DFT results

compound  space group  case  method  remark  volume [Å³/atom]  measured
hexagonal La3CuZrS7  #173  -  HSE06  -  24.0  -
trigonal CdZn2Bi2  #164  -  r²SCAN  -  26.1  -
rhombohedral Co3Sn2AgIn2  #160  -  HSE06  doubtful: the cell isn't fully relaxed  19.2  -
tetragonal MgTaAu6  #123  -2.4% biaxial strain in the (100) plane  HSE06  -  17.5  -
trigonal Pb4CGe3  #156  -  PBEsol  -  26.6  -
tetragonal WNi4  #87  -  MACE-MPA-0 (machine-learned potential)  -  11.8  volume = 11.67 Å³/atom (diffraction)
La2SbTe  Cmme  -  r2SCAN+SOC  -  34.8  -
Ba2Zn2As2O  I4/mmm  -  MACE-MPA-0 (machine-learned potential)  -  23.6  -
tetragonal Fe3Pt12Al  #123  +0.75% biaxial strain in the (001) plane  MACE-MPA-0 (machine-learned potential)  -  15.1  -
tetragonal NaLaSi2O6  #123  -  PBEsol  -  9.5  -
WO3  P-421m  -  r²SCAN  -  14.0  WO3 (P21/c): volume = 13.22 Å³/atom (diffraction)
tetragonal Ta2Ni  #139  -  revTPSS  -  15.2  Ta2Ni (I4/mcm): volume = 15.69 Å³/atom (diffraction)
tetragonal ReNi4  #87  -  optB86b-vdW  -  11.3  -
orthorhombic Pd5Si  #65  -  PBEsol  -  14.3  -
rhombohedral Mg7S2Se2Te3  #160  -  PBEsol  -  27.9  -
trigonal CaRhO6Br  #149  +2.4% biaxial strain in the (0001) plane  HSE06  -  12.5  -
tetragonal CoSi2 (cobalt disilicide)  #140  -  PBEsol  -  11.9  CoSi2 (Fm-3m): volume = 12.87 Å³/atom (diffraction)
monoclinic C6H5FN2O2  #14  -  rVV10  -  9.4  volume = 9.74 Å³/atom (120 K, diffraction)
trigonal Ga5AlSb3As3  #156  -  PBEsol  -  25.8  -
monoclinic HfGe3O8  #9  -  r²SCAN  -  9.9  -
monoclinic AuCu2GaS4  #5  -  r²SCAN  -  19.1  -
InGaB2N4  P3m1  -  LDA  -  9.2  -
FeCo2B4  Immm  -  PET-OMat-S (machine-learned potential)  -  7.6  -
perfluoronaphthalene (C10F8)  -  at 1.5 GPa  HSE06+D3(BJ)  -  11.3  C10F8 (P21/c) at ambient pressure: volume = 11.76 Å³/atom (100 K, diffraction)